First-principles data

compound, space group, system, method, remark, calculated VBM–CBM gap [eV], measured
BaAuInAs2, P3m1, +3% uniaxial strain along [0001], optB88-vdW, -, 0.00, -
ordered W0.5Mo0.5Se1.5Te0.5, P3m1, uniaxially strained by -1.5% along [1-100], HSE06@PBE, -, 0.96, -
Ba2SbTaO6, R-3, -, HSE03, -, 2.47, -
ordered Ti0.5Zr0.5O2, R-3m, external pressure of 5 GPa, GGA-PBEsol, -, 1.77, "Ti0.5Zr0.5O2 (alloy, Pbcn) at ambient pressure: band gap = 3.65 eV (diffuse reflectance at room temperature)"
Al3Ni2, R-3m, uniaxially strained by +2% along [0001], r²SCAN, -, 0.00, -
rhodium sesquisulfide, R-3c, external pressure of 6 GPa, vdW-DF, -, 0.38, "Rh2S3 (Pbcn) at ambient pressure: band gap = 0.8 eV (300 K, thermal activation)"
HfVTi2O8, P422, -, GGA-PBE, doubtful: the gap is so narrow that the bands may be crossed or inverted, 0.04, -
ordered GaP0.25As0.5Sb0.25, Pmm2, -, HSE, -, 1.02, -
LiFeHfO4, I-4m2, -, PBE0, -, 4.78, -
double perovskite caesium silver antimony chloride, -, -, PW91, -, 1.37, -
KAlZr2O6, Amm2, -, GGA-PBEsol, -, 3.31, -
ordered GaSb0.25As0.75, P3m1, -, DFT-LDA, -, 0.00, "GaSb0.25As0.75 (alloy, F-43m): band gap = 1.08 eV (film, 300 K, photoemission)"